Simulation summary

| compound | space group | case | functional | remark | result | expt. |
|---|---|---|---|---|---|---|
| SbAlO3 | R3m | - | r2SCAN | - | lattice parameter a 5.397 Å; unit-cell edge length c 6.789 Å; mass density 5.723 g/cm^3; mean NN distance 1.890 Å; average nearest-neighbor distance around Al (CN = 6) 1.944 Å | - |
| Mn4Pd4BiSb3 | P-43m, No. 215 | - | AM05 | doubtful | DOS within ~0.4 eV of E_F 0.290 states/eV per atom | - |
| XeF2 | I4/mmm | - | r2SCAN+D3(BJ) | without LO-TO splitting | highest Γ-point phonon frequency 489 cm-1 | - |
| PtIn2 | I4/mcm, No. 140 | - | HSE06 | - | theoretical band gap 0.00 eV | - |
| HOF | P2_12_12_1, No. 19 | at p = 2 GPa | MACE-MPA-0+D3(BJ) (machine-learned potential) | doubtful: it relaxed to a cell whose proportions differ from the given one's by over 8% | lowest zone-centre optic mode frequency (negative when imaginary) 94.10 cm-1 | - |
| ZrTi2AgN | P4/mmm | - | r2SCAN | without LO-TO splitting | highest Γ-point phonon frequency 612 cm-1 | - |
| LiMgZrAu | F-43m, No. 216 | - | SCAN+rVV10 | - | ΔE_f -0.61 eV per atom | - |
| WPtHg | P4/nmm | - | HSE06 | - | ΔE_f -0.07 eV per atom | - |
| LaAg2Si2 | I4/mmm, No. 139 | - | SOGGA11 | - | mean atomic volume 20.6 Å^3/atom | volume = 19.63 Å³/atom (diffraction) |
| LaIrGe | P-6m2, No. 187 | - | HSE06 | - | theoretical band gap 0.00 eV | LaIrGe (tI12 (LaPtSi), I41md): band gap = 0 eV (a metal, no gap) |
| W3VSi2C6 | P3m1, No. 156 | - | r2SCAN | - | ΔE_f 0.25 eV per atom | - |
| AgAuC2N2S2 | Pmn2_1, No. 31 | - | PBEsol | - | hole eff. mass (directional harmonic avg.) 0.530 mₑ; maximum phonon frequency at Γ (simulation cell) 2149 cm-1 | - |